Calculated properties

Calculations on MoTi5 in P4/mmm, #123 with r2SCAN yield a volume of 16.9 Å3/atom. With PET-MAD-S 1.6 (machine-learned potential), we obtain for AuPO4 in I-4 a volume of 12.4 Å3/atom. With LDA, we obtain for CdSn3O4 in Amm2, #38 a volume of 16.4 Å3/atom. Calculations on PtRu in R-3m, #166 with r2SCAN yield a volume of 14.4 Å3/atom. Calculations on SrO4 in C2/c, #15 with vdW-DF2 yield a volume of 13.3 Å3/atom. Calculations on Pd4Au4Ge in I4/mmm with PBEsol yield a volume of 15.8 Å3/atom. With r2SCAN, we obtain for In2GaAlN4 in P3m1 a volume of 13.2 Å3/atom. With LDA, we obtain for ScMgNO in P4/mmm, #123 a volume of 10.1 Å3/atom. Calculations on Sn2PbCdTe4 in P2/m, #10 with PET-OMAD-S (machine-learned potential) yield a volume of 30.6 Å3/atom. With PBEsol, we obtain for GaAl6P4As3 in R3m, #160 a volume of 21.4 Å3/atom. Calculations on Cs2SCl4IBr in I4mm with r2SCAN yield a volume of 33.1 Å3/atom. Calculations on LuFrSe2 in R-3m, #166 (-0.8% biaxial strain in the (10-10) plane) with r2SCAN+SOC yield a volume of 31.7 Å3/atom. With r2SCAN, we obtain for InTlTe2 in I-4m2, #119 a volume of 35.8 Å3/atom. As measured, InTlTe2 (I4/mcm) has a volume of 32.28 Å³/atom (diffraction). With PBEsol, we obtain for W2NbIr in P42/mmc a volume of 15.7 Å3/atom. With PBEsol, we obtain for InKRb2I4 in P2/m, #10 a volume of 44.9 Å3/atom. Calculations on Ba3SiO5 in P-43m, #215 with TM yield a volume of 18.2 Å3/atom. As measured, Ba3SiO5 (I4/mcm) has a volume of 16.62 Å³/atom (diffraction). Calculations on AgRb5O2Te in P4/mmm, #123 with mBEEF yield a volume of 35.2 Å3/atom. Calculations on Ga2Cd2S5 in P-3m1, #164 with r2SCAN+D3(BJ) yield a volume of 21.2 Å3/atom. Calculations on HgTi8 in I4/mmm, #139 with PET-MAD-S 1.6 (machine-learned potential) yield a volume of 17.5 Å3/atom. Calculations on YCd2Si2 in I4/mmm, #139 with PET-MAD-S 1.6 (machine-learned potential) yield a volume of 20.4 Å3/atom. Calculations on Ge3Si2C in I-4m2 with BEEF-vdW yield a volume of 18.7 Å3/atom. With HSE06, we obtain for SnMgPb2Te4 in R3m, #160 (-2% biaxial strain in the (11-20) plane) a volume of 31.1 Å3/atom. With PBEsol, we obtain for B19 CdAu in Pmma a volume of 18.2 Å3/atom. Measurements on CdAu (Pmma) find a volume of 18.27 Å³/atom (diffraction). With r2SCAN, we obtain for Al9Nb2Ti in Fmmm, #69 (at 5 GPa) a volume of 15.2 Å3/atom. With PET-MAD-S 1.6 (machine-learned potential), we obtain for Be2SrBa3As4 in Cm, #8 a volume of 29.6 Å3/atom. With r2SCAN+rVV10, we obtain for AuPd3Ca2 in R-3m, #166 a volume of 19.1 Å3/atom. With HSE12, we obtain for Y2SiTe in C2/m, #12 a volume of 27.0 Å3/atom. With PET-MAD-S 1.6+D3(BJ) (machine-learned potential), we obtain for Rb2CdZnAs2 in P-6m2 a volume of 29.5 Å3/atom. Calculations on MoWNb2C4 in P3m1, #156 with PBEsol yield a volume of 10.7 Å3/atom. Calculations on rock salt TiC with r2SCAN+rVV10 yield a volume of 10.1 Å3/atom. Measurements on it find a volume of 10.13 Å³/atom (diffraction). Calculations on Al2GaN3 in P3m1, #156 (-2% uniaxial strain along [0001]) with MACE-MPA-0 (machine-learned potential) yield a volume of 10.9 Å3/atom. With SOGGA, we obtain for AlCuCoTa in Pmm2, #25 a volume of 13.3 Å3/atom.